First-principles data

HSEsol predicts that zhangpeishanite (BaFCl) has a calculated widest gap near the Fermi level of 6.700 eV and a calculated gap between filled and empty levels of 6.700 eV. DFT (LDA) predicts that the Mn2IrGe (110) surface [F-43m, No. 216] (6.2 Å film) (remark: doubtful) has a magnetic moment of 1.03 μB/atom. DFT-PBE gives the FeNiSi4 (11-20) surface [R-3m, No. 166] (5.7 Å film) (remark: doubtful) a work function of 4.79 eV. DFT-PBEsol gives D019 Fe3Ga [P63/mmc, No. 194] a lattice constant a of 5.094 Å and a lattice constant c of 4.110 Å. MACE-MPA-0 (machine-learned potential) predicts that a neutral vacant Ti site (Va_Ti) in BaPbTi2O6 [Imm2, No. 44] (30-atom cell, from the pure elements) has a formation energy of 12.24 eV. DFT-PBEsol predicts that the WC-type TaN (11-20) surface (10.2 Å film) has a work function of 4.50 eV. In the lab, TaN (phase not stated) shows a work function of 4.3 eV (film, approximate, gate metal). PBE+D3(BJ) predicts that a sheet of PbTl2GeTe2 [R3m] (1 layer) (remark: doubtful) has a work function of 5.24 eV. DFT-PBEsol predicts that the NaFeAs (100) surface [P4/nmm, No. 129] (5.9 Å film) (remark: doubtful) has a density of states within about 0.2 eV of the Fermi level of 1.319 states/eV per atom. DFT-PBE predicts that the (001) surface of α-MoSi2 [I4/mmm] (7.8 Å film) (remark: doubtful: it includes the strain energy of another functional's geometry) has a surface energy of 2.30 J/m2. HSE03 predicts that a 2D sheet of MoSe2 has a calculated band gap of 1.74 eV. DFT-PBE predicts that the MgZn3S2Se2 (11-20) surface [P3m1, No. 156] (6.0 Å film) has a mean distance to the nearest neighbour of 2.367 Å, a distance between the film's outermost nuclei of 4.573 Å and a shortest distance between two atoms of 2.268 Å. PBE+D3(BJ) predicts that CdHg4Se4Te [Imm2, No. 44] has a calculated band gap of 0.00 eV. PET-OMat-S (machine-learned potential) gives Cd2HgS3 [P3m1] a volume of 26.4 Å³/atom. r2SCAN+D3(BJ) predicts that a neutral vacant Ba site (Va_Ba) in BaAgBi [P63/mmc, No. 194] (24-atom cell) has a calculated gap between filled and empty levels of 0.000 eV. DFT-PBE gives TiTaSi2 [P-6m2, No. 187] (remark: doubtful: it includes the strain energy of another functional's geometry) a formation energy of -0.38 eV/atom. DFT-PBEsol gives the B1 AgCl (001) surface (21.8 Å film) an electron affinity of 4.54 eV. Experiment gives AgCl (Fm-3m) an electron affinity of 3 eV. DFT-PBE predicts that zinc-blende SiGe [F-43m] has a volume of 22.1 Å³/atom. DFT-PBEsol predicts that the (11-20) surface of Ti2CN [R-3m] (4.5 Å film) has a density of states within about 0.2 eV of the Fermi level of 0.416 states/eV per atom. DFT-HSE06 gives the KNaH2 (110) surface [P4/mmm, No. 123] (12.8 Å film) a calculated band gap of 3.70 eV. SevenNet-l3i5+D3(BJ) (machine-learned potential) predicts that SiGeO4 [Cmmm, No. 65] has a volume of 8.6 Å³/atom. GFN1-xTB (tight binding) predicts that diamond cubic Si [Fd-3m] has a volume of 22.0 Å³/atom. Measurements on it find a volume of 20.02 Å³/atom (298 K, diffraction). revPBE predicts that IrPt3Ge2Si2 [Pm] (remark: doubtful: it includes the strain energy of another functional's geometry) has a formation energy of -0.56 eV/atom. DFT-PBE predicts that Nb4C2PS [P-6m2, No. 187] has a bulk modulus of 207 GPa. DFT-PBE gives CoNiC2O6 [R-3, No. 148] a largest spin moment on one atom of 2.568 μB. DFT-PBE gives Cs2PbSnBrCl5 [P4/mmm] a volume of 38.1 Å³/atom. r2SCAN+rVV10 predicts that a 2D sheet of PbSnO2 [P21/m, No. 11] (2 layers) has an ionization potential of 4.39 eV. BLYP+D3(BJ) gives Ga substituting for Ge (6-fold site) in MgGeO3 [Cm] (25% Ga) (remark: doubtful) a calculated widest gap near the Fermi level of 1.461 eV. Experiment gives undoped MgGeO3 (Pbca) an optical gap of 5.68 eV (polycrystal, 295 K, diffuse reflectance). r2SCAN+rVV10 gives P on the S site (P_S) (site 3 of 3) in NbMoS3Se [P3m1, No. 156] (1 in 12) a density of states within about 0.4 eV of the Fermi level of 0.362 states/eV per atom. PBE+D3 predicts that Si substituting for Al (site 1 of 4) in CuAl7 [C2/m] (1 in 21) has a density of states within about 0.4 eV of the Fermi level of 0.365 states/eV per atom. DFT-PBEsol predicts that a 2D sheet of Ga8Se5TeS2 has an electron effective mass of 0.19 m_e. DFT-r2SCAN predicts that the (100) surface of epsilon-Cu3Sn [Pmmn] (4.3 Å film) has a surface energy of 0.99 J/m2. EAM (force field) gives the D019 MoCo3 (10-10) surface (8.8 Å film) a surface energy of 1.86 J/m2.